Simulation summary

crystal & space group & system & functional & remark & result & measured \\
\hline
Cd$_7$S$_5$Se$_2$ & I$\bar{4}$m2 & - & PET-OMAD-S (machine-learned potential) & - & bulk modulus 57 GPa & - \\
Ge$_2$NbO$_8$Y & I$\bar{4}$ & - & r2SCAN & doubtful & hole mass (harmonic mean over directions) 1.570 m_e & - \\
O$_2$Sc$_2$Se & I4/mmm & - & MACE-MPA-0 (machine-learned potential) & - & elastic constant C44 4.16 GPa & - \\
NiPtSi$_4$Ti$_2$ & Pm & +0.8% (001) biaxial strain & PBE & - & density of states within about 0.2 eV of the Fermi level 0.372 states/eV per atom; energy relative to the unstrained cell 0.888 meV/atom; mean in-plane stress, positive in tension 1.505 GPa & - \\
Pb$_2$S$_2$SeZn & Cm & - & PET-MAD-S 1.6 (machine-learned potential) & - & shear modulus (Hill average) 9.09 GPa; Young's modulus (Hill average) 23.59 GPa; Poisson's ratio (Hill average) 0.297; longitudinal speed of sound in a polycrystal 2.229 km/s; transverse speed of sound in a polycrystal 1.197 km/s; elastic Debye temperature 132.4 K & - \\
HKO$_4$S & P2$_1$/c & - & HSE06@PBE & - & calculated band gap 7.5 eV & - \\
Be$_4$O$_7$Te & F$\bar{4}$3m & - & PBE0@PBE & - & calculated smallest direct gap 4.016 eV & - \\
BaO$_6$PbSrZr & Pmm2 & - & HSE03 & - & calculated smallest direct gap 2.910 eV & - \\
Ge$_2$N$_4$Sn & Cc & - & PET-OMat-S (machine-learned potential) & - & bulk modulus 146 GPa & - \\
GeSiSn$_2$ & P3m1 & ε_[0001] = +1%, uniaxial & LAK & - & density of states within about 0.2 eV of the Fermi level 0.195 states/eV per atom & - \\
beta-NOTa & - & uniaxial [100] strain of +3%, laterally clamped & PBE & - & energy relative to the unstrained cell 12.23 meV/atom; uniaxial stress, positive in tension 12.00 GPa & - \\
Hf$_3$NbO$_8$ & Pm$\bar{3}$m & at a pressure of 3 GPa & LDA (VWN) & doubtful: the average over energy may be far from the value at the Fermi level itself, and can even change the other way & density of states within about 0.4 eV of the Fermi level 0.324 states/eV per atom & - \\
Fe$_2$Si$_2$Zr & I4/mmm & +1.2% (001) biaxial strain & PBEsol & - & lattice constant a 3.853 Å; lattice constant c 9.200 Å; density 6.300 g/cm³; mean distance to the nearest neighbour 2.375 Å; shortest distance from Fe to its first shell of neighbours 2.226 Å; longest distance from Fe to its first shell of neighbours 2.226 Å & - \\
MnCuSb & F-43m & - & CHGNet 0.3.0 (machine-learned potential) & not the ground state & longitudinal speed of sound in a polycrystal 3.915 km/s; transverse speed of sound in a polycrystal 1.244 km/s; elastic Debye temperature 159.1 K & - \\
N$_2$SiZn & P3m1 & at a pressure of 6 GPa & PBE & without LO-TO splitting & highest zone-center phonon 1015 cm⁻¹ & - \\
Co$_2$Cu$_3$Li$_8$O$_{10}$ & Cm & - & PBE+U & - & volume 10 Å³ per atom & - \\
Bi$_2$FeSe$_4$ & - & two-dimensional (2D) nanosheet, +1.5% equibiaxial in-plane strain & HSE06 & - & magnetic moment 0.6 μB per atom & - \\
ilmenite-type MnGeO3 & R-3 & -1.2% uniaxial strain along [0001] & revTPSS & - & magnetic moment 0.0 μB per atom & - \\
BiO$_6$RuSc$_2$ & R3 & - & PBE & - & calculated band gap 0.0 eV & - \\
CsLiNb$_2$O$_6$ & P4/mmm & - & MACE-MPA-0 (machine-learned potential) & - & lowest optical phonon at the zone centre (negative if imaginary) -268.6 cm⁻¹ & - \\
BaO$_6$SrTi$_2$ & Amm2 & - & r2SCAN & - & density 5.554 g/cm³; mean distance to the nearest neighbour 2.079 Å; lattice constant a 7.891 Å; lattice constant b 5.613 Å; lattice constant c 5.625 Å; mean distance from the Sr site to its 5 nearest neighbours 2.711 Å & - \\
pyrite-type CuSe$_2$ & - & - & PBEsol & - & lattice constant a 6.049 Å; density 6.646 g/cm³; mean distance to the nearest neighbour 2.418 Å & a = 6.116 Å (krutaite) \\
GeO$_4$Te & Cmmm & - & PET-OMat-S (machine-learned potential) & - & lowest optical phonon at the zone centre (negative if imaginary) -109.2 cm⁻¹ & - \\
O$_6$Si$_2$Ti & C2 & uniaxial [010] strain of +2%, laterally clamped & PBEsol & doubtful & electron effective mass 4.84 electron masses & - \\
O$_3$PbZr & Amm2 & +1% (010) biaxial strain & PBEsol & - & energy relative to the unstrained cell 1.693 meV/atom; mean in-plane stress, positive in tension 2.103 GPa & - \\
NbHfSr$_{2}$O$_{6}$ & P4/mmm & at 9 GPa & SevenNet-0 (machine-learned potential) & - & volume 13 Å³ per atom & - \\
BIn$_3$N$_4$ & Pm & - & SevenNet-0 (machine-learned potential) & without LO-TO splitting & highest zone-center phonon 873 cm⁻¹ & - \\
Sn2S3Se & Imm2 & +1.5% biaxial strain in the (001) plane, other dimensions held & r2SCAN & - & energy relative to the unstrained cell 3.113 meV/atom; mean in-plane stress, positive in tension 1.394 GPa & - \\
β′-AgCd & - & - & PW91 & - & density of states within about 0.2 eV of the Fermi level 0.256 states/eV per atom; mean Fermi velocity 15.55 10⁵ m/s & - \\
In2B3N5 & Fmm2 & - & rev-vdW-DF2 & - & longest distance from In to its first shell of neighbours 2.063 Å & - \\
wurtzite SeZn & P6$_3$mc & +1.5% (0001) biaxial strain & PET-MAD-S 1.6 (machine-learned potential) & - & volume 23 Å³ per atom & unstrained SeZn (P63mc): volume 22.39 Å³/atom (diffraction) \\
TiNb & R-3m & - & rev-vdW-DF2 & doubtful: it includes the strain energy of another functional's geometry & energy relative to the P3m1 structure 20.00 meV/atom & - \\